SOGGA gives GaCaSr2N3 (#123) a volume of 17.8 Å³ per atom.

DFT-PBEsol gives CuNdSi (#194) a magnetic moment of 1.07 μB per atom.

optB88-vdW predicts that Al2B5N6P (#160) (+1.5% biaxial strain parallel to (0001)) (remark: doubtful: the gap is so narrow that the bands may be crossed or inverted) has a computed band gap of 0.11 eV.

DFT (LDA) gives Y2Pd2Ge (Immm) (remark: doubtful: it includes the strain energy of another functional's geometry) a formation energy of -0.91 eV per atom.

DFT-HSE06 predicts that Al4CdCa (#216) (remark: doubtful: it includes the strain energy of another functional's geometry) has a formation energy of -0.05 eV per atom.

PET-OMat-S (machine-learned potential) predicts that ordered Cd0.75Zn0.25Te0.75S0.25 (#25) (uniaxial [001] strain of +1%) has a lowest optical phonon at the zone centre (negative if imaginary) of 31.03 cm⁻¹.

DFT-r2SCAN predicts that Sr2SnPbSi (Pm) (-1.2% biaxial strain in the (010) plane) has a volume of 30.7 Å³ per atom.

DFT-PBEsol gives ordered BeS0.5Te0.5 (#122) (ε_biax = +3.6% in the (001) plane, all other strains zero) a lowest optical phonon at the zone centre (negative if imaginary) of 118.4 cm⁻¹, a mean electronic relative permittivity of 6.657, a long-wavelength refractive index (mean over directions) of 2.580 and a birefringence (extraordinary less ordinary index) of -0.023.

DFT-PBEsol predicts that BeCaBaN2 (#63) has a computed band gap of 0.95 eV.

DFT-r2SCAN predicts that ordered Sn0.5Ge0.5 (#12) (under an applied pressure of 2 GPa) has a density of states within about 0.2 eV of the Fermi level of 0.009 states/eV per atom.

DFT-r2SCAN gives magnetite (Fe3O4) (Fd-3m) (at 10 GPa) a volume of 10.3 Å³ per atom. Experiment gives Fe3O4 (Fd-3m) at ambient pressure a volume of 10.57 Å³/atom (diffraction).

DFT-PBEsol predicts that ordered In1.5Al0.5O3 (#146) (remark: doubtful) has a hole mass (harmonic mean over directions) of 2.674 m_e.

MACE-MPA-0 (machine-learned potential) predicts that InZrLu2O (#123) has a volume of 20.1 Å³ per atom.

DFT-HSE06 gives MnTeF (P3m1) (remark: not the ground state) a magnetic moment of 1.51 μB per atom.

SevenNet-0 (machine-learned potential) gives MgCa4La (#123) a formation energy of 0.00 eV per atom.

HSE06+BSE predicts that BN (F-43m) (-1% uniaxial strain along [111]) has a refractive index at 589 nm with excitons of 2.240. As measured, unstrained BN (zincblende, F-43m) has a refractive index of 2.1 (300 K).

DFT-HSE06 predicts that ZnNa2O2 (#139) has a lattice constant a of 3.406 Å, a lattice constant c of 12.58 Å, a density of 3.263 g/cm³ and a mean distance to the nearest neighbour of 1.987 Å.

DFT-r2SCAN gives BeZnGe2N4 (I-4) a hole mass (harmonic mean over directions) of 0.525 m_e.

PET-MAD-S 1.6 (machine-learned potential) gives WRbCs2Br6 (#225) (remark: without LO-TO splitting) a highest zone-center phonon of 209 cm⁻¹.

DFT-PBEsol predicts that ordered Mg0.25Cd0.25Zn0.5Te0.75S0.25 (#8) has a formation energy of -0.56 eV per atom.

DFT-PBEsol predicts that HgCsRbTe (#216) has an electron effective mass of 0.31 electron masses.

optB86b-vdW predicts that Mg2HfPt3 (P4/mmm) has a density of states within about 0.2 eV of the Fermi level of 0.398 states/eV per atom.

MACE-MPA-0 (machine-learned potential) predicts that LaY4LiS8 (I-4) has an elastic constant C44 of 27.63 GPa, a highest zone-centre vibration of the computed cell of 300.3 cm⁻¹, a Poisson's ratio (Hill average) of 0.315, a longitudinal speed of sound in a polycrystal of 5.238 km/s, a transverse speed of sound in a polycrystal of 2.720 km/s and an elastic Debye temperature of 327.7 K.

MACE-MPA-0 (machine-learned potential) predicts that ordered NbGa0.5Al1.5 (#166) (under an applied pressure of 6 GPa) has a volume of 15.5 Å³ per atom.

SOGGA11 predicts that SnNi2Au2Sb (#107) has a volume of 18.1 Å³ per atom.

HSE12s gives ordered Hg0.5Zn0.5GeBi2 (#82) a density of states within about 0.2 eV of the Fermi level of 0.052 states/eV per atom.

SCAN+rVV10 gives NbBS (#166) (in the NbBSe lattice) a density of states within about 0.2 eV of the Fermi level of 0.178 states/eV per atom.

rVV10 predicts that Ba2SrSiCl2 (Immm) (remark: without LO-TO splitting) has a highest zone-center phonon of 216 cm⁻¹.

DFT-r2SCAN gives AuK2Cs3Sb2 (#166) an electron effective mass of 0.23 electron masses.

HISS predicts that MgHgSe2 (Pmn21) (remark: without LO-TO splitting) has a highest zone-center phonon of 268 cm⁻¹.

DFT-PBEsol gives AlGa5Sb5As (#156) a formation energy of -0.14 eV per atom.

AM05 gives Y2C (#194) (remark: doubtful: it includes the strain energy of another functional's geometry) a formation energy of -0.26 eV per atom.